Calculated properties

formula, space group, case, lab value, functional, calculated bandgap [eV]
Pb₂ZrTiO₆, "Pmm2, No. 25", "+2.25% biaxial strain parallel to (010), zero out-of-plane strain", -, revPBE, 2.39
SnMgSiGeN₄, "Cm, No. 8", (001) plane strained biaxially by -1%, -, HSE06@PBE, 1.66
Si₃H, "P-3m1, No. 164", (0001) plane strained biaxially by +1%, -, DFT (LDA), 0.80
SrLaZnSbO₆, "F-43m, No. 216", -, -, HSE06@PBE, 3.91
CdSmPd, "P-62m, No. 189", -, -, DFT-PBEsol, 0.00
MgZnO2, Pmn21, at 5 GPa, "MgZnO2 (alloy, P63mc): band gap 4.5 eV (film)", GW (G0W0 from PBE), 3.67
TiTaNbAl9, Fmm2, -, -, DFT (r2SCAN), 0.00
SnF₄, "I4/mmm, No. 139", -, -, HSE06@PBE, 5.53
SrMgSe₂, "R-3m, No. 166", (0001) plane strained biaxially by -0.75%, -, PBEsol+D3, 2.43
InGa₃Al₂P₆, "P-4m2, No. 115", (110) plane strained biaxially by -2%, -, PBE+D3(BJ), 1.28
LiZnBiS₄, "I-4, No. 82", at 0.5 GPa, -, DFT-PBE, 0.63
zincblende GaN, "F-43m, No. 216", "+2.4% strain along the [001] axis, no transverse cell relaxation", "unstrained GaN (zincblende, F-43m): band gap 3.3 eV (low temperature)", hybrid DFT (HSE06), 2.57
Ge₂Sc₂Te₅, "P-3m1, No. 164", +2% uniaxial strain parallel to [1-100], -, DFT (LDA), 0.52
Cd3Hg3Zn2Se8, Cmm2, -, -, hybrid DFT (HSE06), 1.08
CdCu₃O₄, "Pm, No. 6", at 10 GPa, -, revPBE+D3(BJ), 0.00
CaTiO₃, "R-3, No. 148", -, CaTiO3 (Pnma): band gap 3.6 eV (approximate), HSEsol, 5.30
ordered Hf₀.₅Zr₀.₅O₂, "P-4m2, No. 115", "+1.6% strain along the [110] axis, no transverse cell relaxation", -, HSE06@PBE, 6.12
PtBi₂, "I4/mmm, No. 139", (001) plane strained biaxially by +1%, "unstrained PtBi2 (Pa-3): band gap 0 eV (a metal, no gap)", PBE+D3(BJ), 0.00
Ti₂CO₂, "I-4m2, No. 119", -, -, PBE+D3(BJ), 0.91
KScHf₂O₆, "P4/mmm, No. 123", using the KScTi₂O₆ cell parameters, -, DFT-PBEsol, 1.89
Bi₄PO₄I, "C2/m, No. 12", -, -, AM05, 0.27
BaSb₂, "P6/mmm, No. 191", -, -, TPSS, 0.00
SnTiMoTe₆, "Cm, No. 8", -, -, DFT (LDA), 0.00
Janus SnSSe, P3m1, -, "SnSSe (alloy, P-3m1): band gap 1.59 eV (nanostructure, diffuse reflectance)", hybrid DFT (HSE06), 1.36
ordered W₀.₂₅Mo₀.₇₅Te₂, "Pmm2, No. 25", +0.5% uniaxial strain parallel to [100], -, DFT-PBE, 0.87
scheelite ZrGeO₄, -, "+2.25% strain along the [001] axis, no transverse cell relaxation", -, HSE06@PBE, 5.88
ScGaO₃, "P6₃/mmc, No. 194", (11-20) plane strained biaxially by +1.2%, -, DFT (r2SCAN), 3.44
ordered Mg₀.₅Zn₀.₅Te, "P3m1, No. 156", (0001) plane strained biaxially by -1.2%, -, DFT (LDA), 1.54
SnSi₆Ge₇, "R3, No. 146", -, -, SCAN, 0.85
In₂AlN₃, "P3m1, No. 156", (0001) plane strained biaxially by +1%, -, HSE06@PBE, 1.23
Mg₂SiO₄, "I4/mmm, No. 139", -, "Mg2SiO4 (forsterite, olivine, Pnma): band gap 8.8 eV (approximate)", DFT (r2SCAN), 4.42
HfZrSi2O8, C222, on the lattice of HfZrTi2O8, -, DFT-PBEsol, 3.59